Task: estimate the HSE06+D3 result for C$_9$H$_{11}$ClN$_2$O [P-1].
Answer: theoretical direct band gap 3.872 eV

Q: What does B3LYP give for HfS$_6$SnTi [P3m1]?
A: The theoretical direct band gap is 1.743 eV.

Task: estimate the r²SCAN result for O$_{16}$SeSr$_2$TeV$_4$ [C2/m] (uniaxial strain ε = +1% along [100]).
Answer: theoretical direct band gap 1.767 eV

Task: estimate the TASK result for LiSnCl3 [P1].
Answer: theoretical direct band gap 4.810 eV

Q: What does LAK give for ordered Hf$_{0.125}$Ti$_{0.875}$O$_2$ [P1] (uniaxial [001] strain of +2%, laterally clamped)?
A: The theoretical direct band gap is 2.970 eV.

Q: What does r2SCAN+D3(BJ) give for C$_2$H$_8$N$_4$O$_3$ [P2$_1$/c] (at 2 gigapascals)?
A: The theoretical direct band gap is 5.840 eV.

Task: estimate the rVV10 result for C$_7$H$_5$NS$_5$ [P-1] (uniaxial [100] strain of -1.5%, laterally clamped).
Answer: theoretical direct band gap 1.033 eV

Task: estimate the DD-RSH-CAM result for monoclinic Br$_4$C (at 4 gigapascals).
Answer: theoretical direct band gap 4.450 eV

Q: What does r2SCAN+D3(BJ) give for C$_5$H$_{13}$Cl$_3$N$_2$Zn [P2$_1$] (at 2 gigapascals)?
A: The theoretical direct band gap is 5.966 eV.

Q: What does HSE06+D3(BJ) give for CuFO$_2$ [C222$_1$] (remark: doubtful)?
A: The theoretical direct band gap is 0.988 eV.

Task: estimate the PBE0 result for Cs2La2TeSe3 [P3m1] (+1% biaxial strain in the (11-20) plane).
Answer: theoretical direct band gap 3.497 eV

Q: What does r²SCAN give for GeI$_4$Tl$_2$ [I4/mmm]?
A: The theoretical direct band gap is 0.895 eV.

When unstrained ZnGeN2 (orthorhombic, Pna21) is measured, the band gap is 3.3 eV (direct).
Task: estimate the TM result for orthorhombic ZnGeN2 [Pna21] (+2.25% uniaxial strain along [100], other dimensions held).
Answer: theoretical direct band gap 1.758 eV

Task: estimate the evGW0@PBEsol result for AsS$_2$ [C2/m] (uniaxial strain ε = +1% along [010]).
Answer: theoretical direct band gap 2.007 eV

Q: What does HSE give for GePb$_4$STe$_4$ [I4mm]?
A: The theoretical direct band gap is 1.021 eV.

Q: What does r2SCAN50 give for AsCaNa [F-43m] (lattice fixed to that of NaCaP)?
A: The theoretical direct band gap is 4.812 eV and the median optical excitation energy is 7.244 eV.

Task: estimate the optPBE-vdW result for As$_2$S$_2$Te [R3m].
Answer: theoretical direct band gap 0.947 eV

Task: estimate the GGA-PBEsol result for GaInAl2N4 [C2/m] (+1.5% uniaxial strain along [001], other dimensions held).
Answer: theoretical direct band gap 2.072 eV

Task: estimate the r²SCAN result for ordered Cd$_{0.5}$Mg$_{0.5}$Se$_{0.5}$Te$_{0.5}$ [Pmn2$_1$] (lattice fixed to that of HgMgSeTe).
Answer: theoretical direct band gap 1.651 eV

Q: What does HSE give for Al$_2$Mg$_3$P$_4$ [C2/c] (at 6 gigapascals)?
A: The theoretical direct band gap is 2.033 eV and the median optical excitation energy is 5.476 eV.

Task: estimate the HSE result for ZnCdGe2P2As2 [C2] (+3% shear strain between [010] and [100]).
Answer: theoretical direct band gap 1.205 eV, harmonic mean of the directional hole effective masses 0.181 m0, strain-induced change in total energy 3.486 meV/atom and τ$_{shear}$ 1.647 GPa

Q: What does HSE give for In4AlP3Sb2 [Imm2]?
A: The theoretical direct band gap is 0.716 eV and the harmonic mean of the directional hole effective masses is 0.148 m0.

Task: estimate the HISS result for C$_{10}$H$_{10}$Br$_2$N$_2$ [P-1] (at 3 gigapascals).
Answer: theoretical direct band gap 2.216 eV

Q: What does HSE06@PBE give for ordered GaSe$_{0.625}$S$_{0.375}$ [P3m1] (biaxially strained by +2% in the (0001) plane, cell otherwise fixed)?
A: The theoretical direct band gap is 1.562 eV.

Task: estimate the HSE06@PBE result for Cd$_5$S$_3$Se$_3$Zn [P3m1] (-1.5% isotropic strain within the (10-10) plane).
Answer: theoretical direct band gap 1.522 eV

Task: estimate the HSE06+D3(BJ) result for InTe$_6$Y$_3$ [R3m].
Answer: theoretical direct band gap 1.524 eV

In the lab, C10H8 (P21/c) at ambient pressure shows a band gap of 5.5 eV (upper end of the quoted range of measured gaps).
Task: estimate the rVV10 result for naphthalene (C$_{10}$H$_8$) (at 1.5 gigapascals).
Answer: theoretical direct band gap 2.902 eV

Task: estimate the HSE06+D3(BJ) result for HI$_2$La [P6$_3$/mmc].
Answer: theoretical direct band gap 4.024 eV

Task: estimate the HSE06+D3(BJ) result for C$_4$H$_8$N$_{10}$O$_8$ [P-1] (+1.6% isotropic strain within the (010) plane).
Answer: theoretical direct band gap 3.812 eV

Task: estimate the sX-LDA result for HfSe$_{10}$Sn$_4$ [P-3m1].
Answer: theoretical direct band gap 1.371 eV

Q: What does HSE give for RbAlS2 [C2/c]?
A: The theoretical direct band gap is 4.383 eV, the median optical excitation energy is 8.540 eV and the total energy with respect to the Immm structure is -17.98 meV/atom.

Task: estimate the LDA result for ordered Ta$_{1.5}$Nb$_{0.5}$SnO$_6$ [P1].
Answer: theoretical direct band gap 1.906 eV